## half-Heusler TaFeSb
PBEsol results
computed E_gap: 0.86 eV
measured: band gap = 0.53 eV (room-temperature FTIR reflectance)

## GaScN2 [P3m1], same cell size and shape as GaAlN2
HSE06 results
computed E_gap: 4.39 eV

## Cs2AgGaCl6 [P-3m1], under uniaxial strain of +0.8% in the [0001] direction
HSE06@PBE results
computed E_gap: 3.87 eV

## Cd3ZnS2Se2 [Pm], under biaxial strain of +2.4% in the (001) plane
HSE06@PBE results
computed E_gap: 1.65 eV

## PdAuBi8 [C222]
vdW-DF-C09 results
computed E_gap: 0.00 eV

## Ge3Si3N8 [R3], under uniaxial strain of +0.75% in the [0001] direction
mBJ results
computed E_gap: 4.00 eV

## In3GaSe3S [P3m1], under biaxial strain of +1% in the (0001) plane
PBE+D3(BJ) results
computed E_gap: 0.28 eV

## 2H-WSe2, strained +1.5% in shear between [1-100] and [0001]
PBE+D3(BJ) results
computed E_gap: 0.86 eV
measured: unstrained WSe2 (2H, P63/mmc): band gap = 1.2 eV